Calculated properties

At the LDA level, hcp elemental sodium shows a density of states within about 0.4 eV of the Fermi level of 0.446 states/eV per atom. As measured, RuAl (Pm-3m) has a band gap of 0 eV (metallic, no gap). According to PBE, ruthenium monoaluminide (RuAl) [P63/mmc] has a calculated band gap of 0.00 eV. According to LDA+SOC, ordered Ga0.5Al0.5P [P-4m2] (-2% biaxial strain in the (001) plane) has a mean electron mass of 0.44 m_e. At the PBEsol level, MAX-phase niobium gallium carbide shows a phonon-limited resistivity at 300 K of 21.0 μΩ cm. At the LDA level, Mg4Rh3Au [Im-3m] shows an energy of formation of -0.52 eV/atom. In experiments on KO3Cl (P21/m), the volume is 17.05 Å³/atom (diffraction). At the WC level, KO3Cl phase II [R3m] shows a volume of 15.8 Å³/atom. As measured, unstrained Li2O (Fm-3m) has a volume of 8.19 Å³/atom (diffraction). At the PET-OMat-S (machine-learned potential) level, antifluorite dilithium oxide (+2.4% biaxial strain in the (111) plane) shows a volume of 8.5 Å³/atom. According to PET-OMAD-S (machine-learned potential), Ga3As2Sb [I-4m2] has a shear modulus (Hill average) of 33.76 GPa, a Young's modulus (Hill average) of 84.57 GPa, an elastic constant C11 of 107.9 GPa, an elastic constant C12 of 22.08 GPa, an elastic constant C13 of 41.92 GPa and an elastic constant C33 of 85.33 GPa. At the MACE-MPA-0 (machine-learned potential) level, Ag3OI [Pm-3m] shows a bulk modulus of 68 GPa. According to rev-vdW-DF2, Ti2ZrC3 [P-3m1] has a volume of 11.1 Å³/atom. At the LDA level, ZrVC2 [R3m] (remark: doubtful: it includes the strain energy of another functional's geometry) shows an energy of formation of 0.08 eV/atom. At the PBEsol level, ordered Ga0.5Al0.5As [P3m1] (+3.6% uniaxial strain along [0001]) shows a lattice constant a of 3.986 Å, a lattice constant c of 6.837 Å, a density of 4.351 g/cm³, a mean distance to the nearest neighbour of 2.469 Å, a shortest distance from As to its first shell of neighbours of 2.465 Å and a longest distance from As to its first shell of neighbours of 2.528 Å.